DFT results

With DFT-LDA, we obtain for cubic sodium tantalate (+2% isotropic strain within the (001) plane) (remark: doubtful) a hole effective mass (harmonic mean over directions) of 1.645 mₑ.

With DFT (PBE), we obtain for hexagonal Na3Cl2I [P-6m2, No. 187] (remark: doubtful: it includes the strain energy of another functional's geometry) a formation enthalpy of -1.6 eV per atom.

Calculations on monoclinic ordered Na0.6Li0.4Cl [C2/m, No. 12] with PET-OMat-S (machine-learned potential) yield a shear modulus (VRH average) of 15.13 GPa, a Young's modulus E in the Hill approximation of 37.90 GPa, a Poisson's ratio νH in the Hill approximation of 0.253, a longitudinal sound speed in the polycrystalline material of 4.681 km s⁻¹, a vt (polycrystal) of 2.693 km s⁻¹ and a Debye temperature from elastic wave velocities of 324.3 K.

Calculations on a freestanding sheet of GeSb2Se2Te2 with HSE06@PBE (remark: doubtful: the step to a band edge, which was taken from another method's bands, may not hold here) yield a valence band maximum below the vacuum level of 5.2 eV.

With MEAM (force field), we obtain for L10 PtFe (remark: not the ground state) a volume of 13 Å³ per atom. As measured, it has a volume of 13.80 Å³/atom (diffraction).

With DFT-LDA, we obtain for Ge2SbAlS5 [P3m1] (remark: doubtful: the gap is so narrow that the bands may be inverted) a hole effective mass (harmonic mean over directions) of 0.609 mₑ.

With DFT (PBE), we obtain for monoclinic TiMoN2O2 [C2/m, No. 12] (-0.5% isotropic strain within the (010) plane) a calculated minimum vertical band gap of 1.512 eV.

Calculations on face-centered cubic titanium with rev-vdW-DF2 yield an average DOS within approximately ±0.2 eV of the Fermi level of 1.693 states/eV per atom, a Fermi-surface average of vF of 3.537 10⁵ m/s, a shear modulus (VRH average) of 34.55 GPa, a Young's modulus E in the Hill approximation of 94.10 GPa, an energy with respect to the hexagonal close-packed structure of 55.25 meV atom⁻¹ and a Poisson's ratio νH in the Hill approximation of 0.362. Experimentally, Ti (hcp, P63/mmc) has a Young's modulus of 110 GPa. Experimentally, Ti (α hcp, P63/mmc) has a shear modulus of 43 GPa and a Poisson's ratio of 0.32.

With rigid-ion Morse (force field), we obtain for rhombohedral CoZnO2 [R-3m, No. 166] (C2/m starting geometry) a volume of 9 Å³ per atom.

Calculations on trigonal Ni2PBr [P3m1, No. 156] with DFT (PBEsol) yield a net spin moment of 0.2 Bohr magnetons per atom.

With AM05, we obtain for InGaAlSb3 [P3m1] (+0.5% biaxial strain in the (0001) plane) a strain-induced change in total energy of 0.310 meV atom⁻¹ and an average in-plane normal stress (+ tensile, − compressive) of 0.487 GPa.

With DFT (PBEsol), we obtain for orthorhombic HfW3S4O4 [Cmmm, No. 65] an average DOS within approximately ±0.4 eV of the Fermi level of 0.396 states/eV per atom.

Calculations on trigonal ordered Sn0.5Si0.5Se2 [P-3m1, No. 164] with DFT-LDA (remark: doubtful) yield an average DOS within approximately ±0.4 eV of the Fermi level of 0.333 states/eV per atom.

Calculations on a freestanding sheet of NbOS (biaxial in-plane strain ε = +2.4%) with DFT (PBEsol) (remark: doubtful) yield a work function of 6.1 eV.

Calculations on cubic SrMgFeH6 [F-43m, No. 216] (in the unit cell of BaMgFeH6) with PBE0 yield a calculated minimum vertical band gap of 4.263 eV.

With DFT (PBE), we obtain for tetragonal lead titanate a hole effective mass (harmonic mean over directions) of 0.596 mₑ.

With DFT (PBE), we obtain for GaAl7N8 [P3m1] (-2.25% biaxial strain in the (0001) plane) a hole effective mass (harmonic mean over directions) of 0.740 mₑ, a strain-induced change in total energy of 16.12 meV atom⁻¹ and an average in-plane normal stress (+ tensile, − compressive) of -10.92 GPa.

Calculations on monoclinic SnSi5C6 [C2, No. 5] (under 10 GPa pressure) with GFN1-xTB (tight binding) (remark: doubtful) yield a conduction-band effective mass of 0.42 mₑ.

Calculations on monoclinic LaVSe4 [P2/m, No. 10] with DFT-LDA yield an average DOS within approximately ±0.2 eV of the Fermi level of 0.702 states/eV per atom, an electron spin polarization in an energy window around EF of 62.65 % and a maximum local spin moment of 1.709 μB.

Calculations on monoclinic Hf2TiVO8 [Cm, No. 8] (+2% isotropic strain within the (100) plane) with SevenNet-0 (machine-learned potential) yield a volume of 14 Å³ per atom.

Calculations on NdGeSi [Imma] with DFT (PBE) yield a net spin moment of 1.2 Bohr magnetons per atom.

With DFT (PBEsol), we obtain for rhombohedral SnSi6C7 [R3m, No. 160] (+2.4% [0001] uniaxial strain) an average transverse strain of -0.237 %.

With SevenNet-l3i5 (machine-learned potential), we obtain for rhombohedral Ga6AlP3As4 [R3m, No. 160] (-1% isotropic strain within the (0001) plane) a strain-induced change in total energy of 1.972 meV atom⁻¹ and an average in-plane normal stress (+ tensile, − compressive) of -1.428 GPa.

Calculations on trigonal AuCrS2 [P-3m1, No. 164] (in the unit cell of AuCrSe2) with DFT (PBE) yield an average DOS within approximately ±0.2 eV of the Fermi level of 0.211 states/eV per atom, a Fermi-surface average of vF of 3.137 10⁵ m/s, an electron spin polarization in an energy window around EF of 48.68 % and a maximum local spin moment of 3.127 μB.